In the lab, In3Sn (I4/mmm) shows a band gap of 0 eV (a metal, no gap). We ran PBE+D3 on In3Sn in Fm-3m and found that its computed band gap is 0.0 eV.
When bulk SiO2 (α-quartz, P3121) is measured, the band gap is 8.9 eV. When the (010) surface plane of silica (SiO2) in Cc (4.4 Å slab) is calculated with HSE06@PBE, the computed band gap is 7.3 eV.
In experiments on bulk Mg (hex, P63/mmc), the band gap is 0 eV (a metal, no gap). We ran LDA (VWN) on α-magnesium(10-10) surface (16.5 Å slab) and found that its computed band gap is 0.0 eV.
We ran PBE+D3(BJ) on a sheet of TiSn3S7Se in Cm (layer number N = 1) and found that its computed band gap is 0.5 eV.
In the lab, ZnTe (P63mc) shows a band gap of 2.3 eV (nanostructure, micro-photoluminescence of single nanowires at room temperature). We ran PBE+D4 on the (10-10) surface of wurtzite ZnTe in P63mc (3.7 Å film) and found that its computed band gap is 2.3 eV.
When Ba3SrS4 in Pm-3m is calculated with HSE06, the computed band gap is 3.2 eV.
We ran HSE06 on a sheet of GeSb2STe3 in R3m (1 layer) and found that its computed band gap is 0.5 eV.
Experimentally, bulk CuGaSe2 (chalcopyrite, I-42d) has a band gap of 1.73 eV (low temperature). When chalcopyrite copper gallium diselenide(110) surface in I-42d (9.9 Å slab) is calculated with HSE06, the computed band gap is 2.1 eV.
We ran PBE on Cd3Mg3S4Se2 in P3m1 and found that its computed band gap is 1.7 eV.
When Ga3PAs2 in Cm is calculated with LDA, the computed band gap is 0.9 eV.
When CuPt-ordered GaAlAs2(11-20) surface in R3m (6.0 Å slab) is calculated with HSE06@PBE, the computed band gap is 0.8 eV.
When a (001) film of scandium nitride (ScN) (thickness ~14 Å, In replacing the outermost Sc atoms) is calculated with HSE03 (remark: doubtful: the step to a band edge, which was taken from another method's bands, may not hold here), the computed band gap is 1.0 eV.
Measurements on CdSe (P63mc) find a band gap of 1.7 eV (hexagonal). When wurtzite cadmium selenide in P63mc is calculated with r2SCAN, the computed band gap is 1.0 eV.
When the (010) surface of NaLiSb2Se4 in Cm (14.3 Å film) is calculated with PBEsol, the computed band gap is 0.3 eV.
In experiments on bulk CaF2 (Fm-3m), the band gap is 12.0 eV. When cotunnite-type calcium fluoride(010) surface (7.1 Å slab) is calculated with HSEsol, the computed band gap is 8.5 eV.
When a sheet of Zr4S4Te3Se is calculated with revPBE, the computed band gap is 0.0 eV.
When a (001) film of niobium carbide (NbC) (thickness ~11 Å, Hf replacing the outermost Nb atoms) is calculated with WC, the computed band gap is 0.0 eV.
When HInO2 (Pmn21) is measured, the optical gap is 3.7 eV (at an unstated temperature, by diffuse reflectance, on a powder). When the (100) surface of HInO2 in Pmn21 (8.1 Å film) is calculated with PBE0@PBE, the computed band gap is 4.1 eV.
When Pb3SnO4 in Pmm2 is calculated with HSE06@PBE, the computed band gap is 1.5 eV.
We ran PBE0@PBE on SnSiO4(010) surface in P21212 (7.4 Å slab) and found that its computed band gap is 4.2 eV.
We ran PBE on L12 ScPt3 in Pm-3m and found that its computed band gap is 0.0 eV.
When WC (P-6m2) is measured, the band gap is 0 eV (a metal, no gap). We ran LDA on tungsten carbide (WC) in P63/mmc and found that its computed band gap is 0.0 eV.
When rock salt tin arsenide is calculated with r2SCAN, the computed band gap is 0.0 eV.
When a sheet of ZrSnS2Se2 in Pm (3 ML) is calculated with PBEsol, the computed band gap is 0.0 eV.